Simulation summary

According to PET-OMat-S (machine-learned potential), TaMo2WN4 (Amm2) has a transverse speed of sound in a polycrystal of 3.681 km/s and an elastic Debye temperature of 560.4 K.
At the PET-OMat-S (machine-learned potential) level, Sr<sub>3</sub>Ba<sub>3</sub>P<sub>3</sub>ICl<sub>2</sub> (Cm, #8) shows a transverse speed of sound in a polycrystal of 1.976 km/s and an elastic Debye temperature of 199.5 K.
At the DFT (LDA) level, Nb<sub>4</sub>As<sub>3</sub>P (C2, #5) shows a transverse speed of sound in a polycrystal of 3.672 km/s and an elastic Debye temperature of 478.5 K.
At the DFT-PBEsol level, Be<sub>3</sub>CdS<sub>2</sub>Te<sub>2</sub> (Pm, #6) shows a transverse speed of sound in a polycrystal of 2.694 km/s and an elastic Debye temperature of 326.4 K.
At the DFT-r2SCAN level, Al<sub>2</sub>GaN<sub>2</sub>P (P2<sub>1</sub>, #4) shows a transverse speed of sound in a polycrystal of 4.818 km/s and an elastic Debye temperature of 672.4 K.
At the DFT-r2SCAN level, Mn2CdZnO4 (I-42m) (remark: not the ground state) shows a transverse speed of sound in a polycrystal of 2.067 km/s and an elastic Debye temperature of 292.7 K.
According to DFT-PBEsol, Na<sub>3</sub>Fr<sub>2</sub>Br<sub>2</sub>Cl<sub>3</sub> (Cm, #8) has a transverse speed of sound in a polycrystal of 1.411 km/s and an elastic Debye temperature of 147.6 K.
At the DFT-r2SCAN level, CaSe3 (Pc) shows a transverse speed of sound in a polycrystal of 1.962 km/s and an elastic Debye temperature of 219.6 K.
At the DFT-PBEsol level, MgP2 (Pna21) shows a transverse speed of sound in a polycrystal of 3.204 km/s and an elastic Debye temperature of 376.7 K.
According to DFT-PBEsol, Al<sub>2</sub>CdZn<sub>3</sub>P<sub>2</sub>N<sub>8</sub> (P1, #1) has a transverse speed of sound in a polycrystal of 4.285 km/s and an elastic Debye temperature of 644.1 K.
In experiments on CoZr2 (I4/mcm), the Debye temperature is 260 K (polycrystal, calorimetric, T^3 term of low-temperature specific heat at 9 T). In experiments on CoZr2 (tetragonal CuAl2-type, I4/mcm), the transverse speed of sound is 1.736 km/s (300 K, ultrasonic sound velocity). At the DFT-HSE06 level, CoZr<sub>2</sub> (I4/mmm, #139) shows a transverse speed of sound in a polycrystal of 3.031 km/s and an elastic Debye temperature of 375.3 K.
At the HSEsol level, Mg<sub>2</sub>Sb<sub>2</sub>O<sub>7</sub> (C2/m, #12) shows a transverse speed of sound in a polycrystal of 2.971 km/s and an elastic Debye temperature of 417.1 K.
At the DFT-PBEsol level, InTlBa<sub>2</sub>Br<sub>5</sub>Cl (P1, #1) shows a transverse speed of sound in a polycrystal of 0.888 km/s and an elastic Debye temperature of 87.48 K.
At the DFT-PBEsol level, Sr<sub>2</sub>BaS<sub>3</sub> (Immm, #71) shows a transverse speed of sound in a polycrystal of 2.139 km/s and an elastic Debye temperature of 230.0 K.
According to PET-OMat-S (machine-learned potential), Ba2Pd2Si3Ge3 (C2) has a transverse speed of sound in a polycrystal of 2.412 km/s and an elastic Debye temperature of 288.9 K.
At the PET-OMat-S (machine-learned potential) level, Y6Zn2Al3In (I4mm) shows a transverse speed of sound in a polycrystal of 2.538 km/s and an elastic Debye temperature of 292.6 K.
According to DFT-PBEsol, KH2SI (Pmma) has a transverse speed of sound in a polycrystal of 1.250 km/s and an elastic Debye temperature of 136.1 K.
At the DFT-PBEsol level, Al<sub>2</sub>CuTi (I-4m2, #119) shows a transverse speed of sound in a polycrystal of 3.506 km/s and an elastic Debye temperature of 477.2 K.
At the DFT-HSE06 level, Sn<sub>3</sub>Ge<sub>2</sub>SiN<sub>8</sub> (R3m, #160) shows a transverse speed of sound in a polycrystal of 4.746 km/s and an elastic Debye temperature of 701.8 K.
At the DFT-r2SCAN level, BiScS<sub>2</sub> (P1, #1) shows a transverse speed of sound in a polycrystal of 1.829 km/s and an elastic Debye temperature of 206.9 K.
According to DFT-HSE06, InZnPtRh (Pmmm, #47) has a transverse speed of sound in a polycrystal of 2.350 km/s and an elastic Debye temperature of 314.9 K.
According to DFT-r2SCAN, Hf3NbRu2 (I-4m2) has a transverse speed of sound in a polycrystal of 2.497 km/s and an elastic Debye temperature of 316.8 K.
According to DFT-PBEsol, K2AuCoO4 (Pm) has a transverse speed of sound in a polycrystal of 1.905 km/s and an elastic Debye temperature of 240.1 K.
At the PET-OMAD-S (machine-learned potential) level, In4AlP5 (Imm2) shows a transverse speed of sound in a polycrystal of 2.704 km/s and an elastic Debye temperature of 310.4 K.
According to DFT-PBEsol, IrCs<sub>2</sub>ClBr<sub>5</sub> (I4mm, #107) has a transverse speed of sound in a polycrystal of 1.069 km/s and an elastic Debye temperature of 111.8 K.
At the rVV10 level, CuZn<sub>3</sub>O<sub>4</sub> (Pm-3m, #221) shows a transverse speed of sound in a polycrystal of 2.892 km/s and an elastic Debye temperature of 447.2 K.
According to DFT (LDA), Sn<sub>2</sub>Si<sub>3</sub>Ge<sub>3</sub> (Cm, #8) has a transverse speed of sound in a polycrystal of 3.135 km/s and an elastic Debye temperature of 361.4 K.
According to PET-OMAD-S (machine-learned potential), SnAl<sub>3</sub>Ru<sub>4</sub> (Im-3m, #229) has a transverse speed of sound in a polycrystal of 3.374 km/s and an elastic Debye temperature of 465.1 K.
At the PET-OMat-S (machine-learned potential) level, PbSnGe<sub>2</sub>Si<sub>8</sub> (P1, #1) shows a transverse speed of sound in a polycrystal of 3.223 km/s and an elastic Debye temperature of 371.9 K.
At the PET-MAD-S 1.6 (machine-learned potential) level, PbHgCuLiTe<sub>4</sub> (I-4, #82) shows a transverse speed of sound in a polycrystal of 1.246 km/s and an elastic Debye temperature of 130.9 K.
At the DFT-HSE06 level, CrTaSiC<sub>3</sub> (P3m1, #156) shows a transverse speed of sound in a polycrystal of 3.432 km/s and an elastic Debye temperature of 499.4 K.
According to DFT-PBEsol, InZnAgTe<sub>2</sub>Se (P1, #1) has a transverse speed of sound in a polycrystal of 1.700 km/s and an elastic Debye temperature of 184.6 K.